When PdNi₃Si₄ (Pm) (+2% biaxial strain in the (001) plane) is calculated with PET-OMat-S (machine-learned potential), the volume is 13.1 Å³/atom.

We ran GGA-PBEsol on HfTiGe₂Si₂ (C2) (+1.2% biaxial strain in the (001) plane) and found that its longest distance from Si to its first shell of neighbours is 3.338 Å and its strain normal to the (001) plane is -0.369 %.

We ran HSE06@PBE on β-Li₃Sb (on the lattice of Li3Bi) and found that its calculated band gap is 1.15 eV. Measurements on unstrained Li3Sb (β, Fm-3m) find a band gap of 1.25 eV.

When γ-CuBr (+1% biaxial strain in the (001) plane) is calculated with rev-vdW-DF2 (remark: without LO-TO splitting), the top optical phonon is 130 cm-1. Measurements on unstrained CuBr (F-43m) find a highest zone-centre phonon of 135 cm⁻¹ (77 K, inelastic neutron scattering).

When GaIn₂PAs₂ (P3m1) is calculated with GGA-PBEsol, the shear modulus (Hill average) is 31.47 GPa, the Young's modulus (Hill average) is 80.79 GPa, the elastic constant C11 is 109.0 GPa, the elastic constant C12 is 41.37 GPa, the elastic constant C13 is 34.56 GPa and the elastic constant C33 is 121.2 GPa.

When ordered CdS₀.₇₅Se₀.₂₅ (Pmm2) (-0.8% biaxial strain in the (001) plane) is calculated with GGA-PBE, the volume is 26.8 Å³/atom.

When rhombohedral BaTiO₃ is calculated with GW (G0W0 from PBE), the calculated smallest direct gap is 4.206 eV. Experimentally, BaTiO3 (P4mm) has a smallest direct gap of 3.05 eV (298 K, optical absorption).

When ordered Sn₀.₅Si₀.₅C (P-4m2) (on the lattice of GeSiC2) is calculated with GGA-PBE, the calculated smallest direct gap is 2.376 eV.

When PtPb (P6₃/mmc) is calculated with GGA-PBE, the volume is 23.5 Å³/atom. Experiment gives it a volume of 21.49 Å³/atom (diffraction).

We ran r²SCAN on Fe₃SO₆ (R3) (at 5 GPa) and found that its volume is 11.1 Å³/atom.

We ran GGA-PBE on CdMg₂O₃ (P3m1) and found that its volume is 13.7 Å³/atom.

We ran GGA-PBEsol on CrTi3ZrN5 (I4mm) (-2.4% biaxial strain in the (001) plane) and found that its lattice constant a is 2.960 Å, its lattice constant c is 21.48 Å, its density is 6.300 g/cm³, its mean distance to the nearest neighbour is 2.059 Å, its shortest distance from Ti to its first shell of neighbours is 2.003 Å and its longest distance from Ti to its first shell of neighbours is 2.275 Å.

When ordered Sn₀.₅Ge₀.₅O₂ (P2₁/c) is calculated with PBE+D3(BJ), the calculated smallest direct gap is 1.002 eV.

We ran GGA-PBEsol on Y₂Sc₂AlN₅ (Cm) (-2.4% uniaxial strain along [100]) and found that its volume is 12.0 Å³/atom.

We ran GGA-PBEsol on Ba₃Sc₂O₆ (I4/mmm) (on the lattice of Ba3In2O6) and found that its mean electron mass is 1.08 m_e.

We ran r2SCAN0 on YSc₂GaN₄ (P4/mmm) and found that its calculated band gap is 2.37 eV.